Simulation summary

Compound & Space group & Case & experiment & Method & Remark & Result \\
\hline
PdNiCuIn2 & P3m1 & - & - & r²SCAN+rVV10 & - & density of states within about 0.4 eV of the Fermi energy 0.458 states/eV per atom \\
(010)-oriented monoclinic SrCaO$_4$ surface & C2/m & 9.5 Å film & - & r2SCAN & - & IP 3.90 eV \\
(11-20)-oriented rhombohedral NiF$_3$ surface & R-3 & 7.2 Å film & - & r2SCAN & - & total magnetic moment per atom 0.25 Bohr magnetons per atom \\
(10-10)-oriented hexagonal CaBi surface & P6$_3$/mmc & 16.8 Å film & - & PBEsol & doubtful & density of states within about 0.2 eV of the Fermi energy 0.332 states/eV per atom \\
(110)-oriented monoclinic Zr$_6$C$_3$N$_2$ surface & C2/m & 4.7 Å film & - & r²SCAN+D3(BJ) & - & computed band gap 0.00 eV \\
(101)-oriented tetragonal Mg$_2$Pt surface & I4/mcm & 14.7 Å film & - & rMS-RPBEl & - & electron work function 3.74 eV \\
lisiguangite (CuPtBiS$_3$) & - & - & volume = 20.32 Å³/atom (diffraction) & PET-OMat-S (machine-learned potential) & - & mean atomic volume 20.7 A^3/atom \\
trigonal PdAuSnBi & P3m1 & - & - & PET-MAD-S 1.6 (machine-learned potential) & - & ΔH$_f$ -0.22 eV atom⁻¹ \\